Task: estimate the PET-OMat-S (machine-learned potential) result for Ir₂CaO₆ (space group P3̄1m).
Answer: cell volume per atom 13.3 Å³ per atom

Q: What does r2SCAN give for AgTeCl₆ (space group Fm3̄m)?
A: The cell volume per atom is 32.6 Å³ per atom.

Task: estimate the MACE-MPA-0 (machine-learned potential) result for GaInAsSb (space group P3m1).
Answer: cell volume per atom 29.8 Å³ per atom

Q: What does EAM (force field) give for PtTa (space group Cmcm)?
A: The cell volume per atom is 17.0 Å³ per atom.

Q: What does HSE06 give for Ir₂Mn₃Se₈ (space group C2/m) (remark: not the ground state)?
A: The cell volume per atom is 22.6 Å³ per atom.

Task: estimate the PBEsol result for Al₈GaInP₈Sb₂ (space group C2).
Answer: cell volume per atom 22.4 Å³ per atom

Q: What does r2SCAN give for Rh₄TiHf₃Si₄ (space group Pm)?
A: The cell volume per atom is 15.3 Å³ per atom.

Task: estimate the PBEsol result for Ni₂CoFe (space group P3̄m1).
Answer: cell volume per atom 10.6 Å³ per atom

Task: estimate the MACE-MPA-0 (machine-learned potential) result for WMoGeSi3 (space group Cmcm).
Answer: cell volume per atom 13.9 Å³ per atom

Q: What does PET-OMat-S (machine-learned potential) give for Mo₂TiHfN₄ (space group C2/m)?
A: The cell volume per atom is 10.5 Å³ per atom.

Q: What does rev-vdW-DF2 give for CuAgN2C2O2 (space group P-1) (remark: doubtful)?
A: The cell volume per atom is 14.6 Å³ per atom.

Q: What does PBEsol give for L12 PdCo₃?
A: The cell volume per atom is 11.6 Å³ per atom.

Q: What does PET-OMat-S (machine-learned potential) give for Pt₉Pd₃Nb₄ (space group Cm)?
A: The cell volume per atom is 15.9 Å³ per atom.

Experiment gives LiIO3 (P63) a volume of 13.44 Å³/atom (diffraction).
Task: estimate the SevenNet-0 (machine-learned potential) result for lithium iodate (space group P6₃).
Answer: cell volume per atom 13.9 Å³ per atom

Task: estimate the PBEsol result for In2SnGeGa2Te6 (space group Amm2).
Answer: cell volume per atom 27.5 Å³ per atom

Task: estimate the r2SCAN result for Sn₆S₅ (space group C2/m).
Answer: cell volume per atom 25.1 Å³ per atom

Task: estimate the PBEsol result for Al₃Ga₂ (space group R3̄m).
Answer: cell volume per atom 16.6 Å³ per atom

Q: What does r2SCAN give for RuAlCo₈Ni₆ (space group I4/mmm) (remark: doubtful)?
A: The cell volume per atom is 11.1 Å³ per atom.

Task: estimate the r2SCAN result for Ca4Zn3Sn (space group R-3m).
Answer: cell volume per atom 25.4 Å³ per atom

Q: What does r2SCAN give for Bi₂PtSr₆ (space group P6̄2m)?
A: The cell volume per atom is 36.5 Å³ per atom.

In the lab, Te (P3121) shows a volume of 33.99 Å³/atom (diffraction).
Q: What does SevenNet-l3i5 (machine-learned potential) give for t-tellurium?
A: The cell volume per atom is 35.4 Å³ per atom.

Q: What does HSE06 give for CoFe₅ (space group P1̄)?
A: The cell volume per atom is 12.2 Å³ per atom.

Task: estimate the r2SCAN+D3(BJ)-ATM result for GaTaSc (space group P4/nmm).
Answer: cell volume per atom 19.1 Å³ per atom

When TaPt2 (Cmcm) is measured, the volume is 15.90 Å³/atom (diffraction).
Task: estimate the MACE-MPA-0 (machine-learned potential) result for TaPt2 (space group I4/mmm).
Answer: cell volume per atom 16.5 Å³ per atom

Task: estimate the PBEsol result for Al₈In₂N₈SbAs (space group P4̄).
Answer: cell volume per atom 13.6 Å³ per atom

Q: What does PBEsol give for Pt₂Ni₃Rh₃Ag (space group Cm)?
A: The cell volume per atom is 13.3 Å³ per atom.

Task: estimate the PBEsol result for Ta₃ZrSi₄C₈ (space group P1).
Answer: cell volume per atom 11.9 Å³ per atom

As measured, ZnPdF6 (R-3) has a volume of 12.10 Å³/atom (diffraction).
Q: What does r2SCAN+D3(BJ) give for ZnPdF₆ (space group R3̄)?
A: The cell volume per atom is 11.9 Å³ per atom.

Task: estimate the r2SCAN result for Ni2Pt2TiSi3 (space group P2).
Answer: cell volume per atom 13.2 Å³ per atom

Q: What does PET-OMAD-S (machine-learned potential) give for In2GeSTe2 (space group I4mm)?
A: The cell volume per atom is 25.5 Å³ per atom.

Q: What does r2SCAN give for NiLaSiN (space group P4/nmm)?
A: The cell volume per atom is 15.2 Å³ per atom.

Q: What does EAM (force field) give for AgAuZr₂ (space group I4/mmm)?
A: The cell volume per atom is 20.7 Å³ per atom.